Calculated properties

r²SCAN run on KNaCd3O4 in Cm finished: r2SCAN electronic dielectric constant = 4.60
GGA-PBE run on monoclinic Sr₂RhSbO₆ in P2₁/c, monoclinic finished: formation energy from the elements = -1.86 eV atom⁻¹
GLLB-SC run on LiMg3S2Br3 in P3m1 finished: calculated E_g,dir − E_g (GLLB-SC) = 0.00 eV
diffusion Monte Carlo on cohesion (with LDA's fixed nodes, against r2SCAN) run on β-Mg₃As₂ finished: change in cohesive energy on going from DFT to diffusion QMC = -0.13 eV atom⁻¹
r²SCAN run on hR3-CaSi₂ finished: theoretical density = 2.38 g/cm^3, signed distance to the hull of all other phases (positive above) = -15 meV/atom, cohesive energy = 4.24 eV atom⁻¹, density of states at the Fermi level = 0.22 per eV per atom; vs experiment: CaSi2 (C12, R-3m): density 2.5 g/cm³
HSE06 run on Li₂WO₄(IV) finished: calculated band gap = 5.38 eV; vs experiment: Li2WO4 (R-3): optical gap 3.5 eV (indirect-transition Tauc fit, Kubelka-Munk Tauc plot)
r²SCAN run on tetragonal TiVAl₆ in P4/mmm, tetragonal finished: cell volume per atom = 15.0 Å³ per atom
r²SCAN run on orthorhombic CoZnGe in Imm2, orthorhombic finished: bulk modulus B = 129 GPa
r²SCAN run on hexagonal LaRh₃B₂ in P6/mmm, hexagonal finished: magnetization M = 0.00 μ_B/atom
r2SCAN+rVV10 run on K4(SO4)Te in R3m finished: magnetization M = 0.00 μ_B/atom
GGA-PBE run on anti-CdI2-type Ag₂O finished: cell volume per atom = 14.7 Å³ per atom; vs experiment: Ag2O (Pn-3m): volume 17.50 Å³/atom (diffraction)
r2SCAN+rVV10 run on triclinic Cu₂O(SO₄) in P1̄, triclinic finished: cell volume per atom = 11.6 Å³ per atom; vs experiment: Cu2O(SO4) (C2/m): volume 11.94 Å³/atom (diffraction)
r2SCAN+U run on tetragonal KFeO₂ in I4̄2d, tetragonal finished: maximum altermagnetic splitting ΔE_max = 0.14 eV, energy by which the lowest altermagnetic ordering is favored over its best non-AM competitor = 69.1 meV per magnetic atom
r2SCAN+D3 run on triclinic MgV₃O₆ in P1̄, triclinic finished: formation energy from the elements = -2.74 eV atom⁻¹
r²SCAN run on TaMo3B2C2 in Amm2 finished: magnetization M = 0.00 μ_B/atom
r²SCAN run on orthorhombic ordered Hf₀.₅Zr₀.₅BeB in Pmmm, orthorhombic finished: cell volume per atom = 11.5 Å³ per atom